Computed values

When tetragonal InTe (I4/mcm) (-1.6% biaxial strain in the (100) plane) is calculated with PBEsol, the volume is 30.0 Å³ per atom. Experiment gives unstrained InTe (Fm-3m) a volume of 29.22 Å³/atom (diffraction).
When GaSbSeTe2 (C2) is calculated with PBEsol, the mean distance from the Ga site to its 4 nearest neighbours is 2.683 Å.
We ran PBEsol on VMn2GaO6 (R3) (ε_biax = +0.8% in the (0001) plane) and found that its density of states within about 0.2 eV of the Fermi level is 0.385 states/eV per atom, its spin polarisation near the Fermi level is 99.47 %, its largest spin moment on one atom is 3.561 μB, its energy relative to the unstrained cell is 1.153 meV/atom and its mean in-plane stress, positive in tension is 2.734 GPa.
We ran MACE-MPA-0 (machine-learned potential) on Hg3Zn5S6Se2 (P3m1) and found that its elastic constant C44 is 17.65 GPa, its Poisson's ratio (Hill average) is 0.333, its longitudinal speed of sound in a polycrystal is 3.798 km/s, its transverse speed of sound in a polycrystal is 1.902 km/s and its elastic Debye temperature is 222.0 K.
We ran HSE06 on Sr2Pb4O4BrCl3 (P1) (ε_biax = -1% in the (001) plane) and found that its calculated smallest direct gap is 3.400 eV.
We ran r2SCAN on In5GaP4Sb2 (Pmm2) (under biaxial strain of +1.6% in the (010) plane, other dimensions fixed) and found that its energy relative to the unstrained cell is 5.979 meV/atom and its mean in-plane stress, positive in tension is 2.078 GPa.
When wurtzite-stannite Cu2HgGeS4 (Pmn21) (at 4 GPa) is calculated with SevenNet-l3i5 (machine-learned potential), the volume is 19.4 Å³ per atom. In the lab, Cu2HgGeS4 (I-42m) at ambient pressure shows a volume of 19.84 Å³/atom (diffraction).
When Co2Ru2NiAg (Amm2) is calculated with BEEF-vdW, the net magnetic moment is 0.49 μB per atom.
We ran AM05 on RbBe4As3 (P4/mmm) (at the lattice parameters of CsBe4As3) and found that its calculated smallest direct gap is 0.802 eV.
We ran HSE06 on K2BaMnV2O8 (P-3m1) and found that its formation energy is -2.57 eV per atom.
We ran PBEsol on Ca2Ag7AuP4 (Pm) and found that its volume is 18.0 Å³ per atom.
We ran r2SCAN on Mn4CuAgGa2 (Pm) (at the lattice parameters of V4CuAgGa2) and found that its calculated band gap is 0.00 eV.
When HfZrTa4Mo2C6 (Pm) (ε_biax = +0.75% in the (010) plane) is calculated with MACE-MPA-0 (machine-learned potential), the volume is 12.6 Å³ per atom.
When Ti6Co4Si3Ge3 (Amm2) (at the lattice parameters of Hf6Co4Si3Ge3) is calculated with BEEF-vdW, the density of states within about 0.4 eV of the Fermi level is 0.924 states/eV per atom.
When Pb3Cd2S2Te3 (Cm) is calculated with PET-OMAD-S (machine-learned potential), the shear modulus (Hill average) is 19.21 GPa, the Young's modulus (Hill average) is 50.68 GPa, the Poisson's ratio (Hill average) is 0.319, the longitudinal speed of sound in a polycrystal is 3.045 km/s, the transverse speed of sound in a polycrystal is 1.569 km/s and the elastic Debye temperature is 173.2 K.
When 2H-LiTaS2 (P6_3/mmc) (-0.5% strain applied along the [1-100] axis) is calculated with PBEsol, the volume is 15.3 Å³ per atom.
When Pt4AgPdGe2 (Cm) is calculated with HSE12s+SOC, the calculated band gap is 0.00 eV.
When Rb3RhO4 (I4/mmm) is calculated with PBEsol+DMFT (remark: doubtful: the differences between the cells may be largely numerical noise or rounding), the largest lasting moment of a d shell in the paramagnet is 0.477 μB.
We ran PBEsol on Ta8In (I4/mmm) (remark: doubtful: the cell is unstable against strain in DFT) and found that its elastic constant C11 is 205.4 GPa, its elastic constant C12 is 211.9 GPa, its elastic constant C13 is 153.8 GPa, its elastic constant C33 is 269.7 GPa and its elastic constant C44 is 92.91 GPa.
We ran rMS-RPBEl on CoNiCu (P3m1) (under 4 GPa) and found that its volume is 10.8 Å³ per atom.
When C30H20 (P-1) is calculated with HISS (remark: doubtful), the hole mass (harmonic mean over directions) is 8.225 m_e.
When Cs5AuO2Se (P4/mmm) is calculated with MACE-MPA-0 (machine-learned potential), the bulk modulus is 17 GPa.
When GaSiO3 (P-31m) is calculated with BLYP, the mean electron effective mass is 0.35 electron masses.
We ran HSE06 on GaAsAl4N2P4 (Cm) and found that its calculated band gap is 1.50 eV.